[DFT (PBE)] hexagonal ordered Hf0.5Zr0.5N (P-6m2, hexagonal), (11-20) surface, thickness t = 9.4 Å (remark: doubtful: it includes the strain energy of another functional's geometry): γ_surf = 2.52 J/m2
[PBEsol+U] monoclinic HfVO4 (P2_1, monoclinic), (100) surface, thickness t = 9.6 Å: net magnetic moment μ = 0.17 Bohr magnetons per atom
[DFT (PBEsol)] alpha-Ga2O3 (R-3c): lattice constant a = 5.005 Å, c-axis length = 13.45 Å, crystal density = 6.400 g/cm³, average distance from each atom to its closest neighbor = 1.932 Å, minimum nearest-neighbour distance = 1.932 Å; vs expt.: a = 4.979, c = 13.429 Å (α (corundum type), 297 K, X-ray diffraction), density 6.4666 g/cm³ (α, corundum)
[r2SCAN meta-GGA] monoclinic Sn2Si4C5Ge (Cm, monoclinic): lattice constant a = 12.64 Å, lattice constant b = 3.342 Å, c-axis length = 8.067 Å
[DFT (PBE)] monoclinic ordered Hf0.25Zr0.5Ti0.25Si0.75Ge0.25 (Pm, monoclinic): volume = 17.3 Å^3/atom
[PBE+D3(BJ)] hexagonal GaSe (P-6m2, hexagonal), two-dimensional crystal, 4 monolayers: calculated electronic band gap = 1.11 eV; vs expt.: GaSe (single tetralayer (Se-Ga-Ga-Se), P-6m2): optical gap 3.3 eV (monolayer, cathodoluminescence)
[r2SCAN meta-GGA] orthorhombic HfSnO4 (Cmmm, orthorhombic), (100) surface, thickness t = 16.9 Å: γ_surf = 1.23 J/m2
[DFT-LDA] zincblende CdSe, (110) surface, thickness t = 6.6 Å: CBM depth below vacuum = 4.15 eV; vs expt.: CdSe (P63mc): electron affinity 4.95 eV (approximate value)
[r2SCAN+rVV10] trigonal ordered MoVSe0.5Te3.5 (P3m1, trigonal), point defect Fe(Mo) (site 1 of 2), 25% Fe-doped: N(E) within ~0.4 eV of E_F = 0.306 states/eV per atom, spin polarization ratio near the Fermi energy = 22.82 %, total spin moment per cell = 6.299 μB, maximum local spin moment = 2.556 μB
[PBE0@PBE] SnSi3 (C2/m), (110) surface, 7.7 Å film, hydrogen-capped: valence band maximum below the vacuum level = 5.65 eV
[DFT (PBEsol)] orthorhombic Fe3CoPdNi (Amm2, orthorhombic), (010) surface, thickness t = 5.3 Å: electron work function = 4.55 eV
[DFT (PBEsol)] orthorhombic Pb3S2Se (Immm, orthorhombic): ΔH_f = -0.55 eV atom⁻¹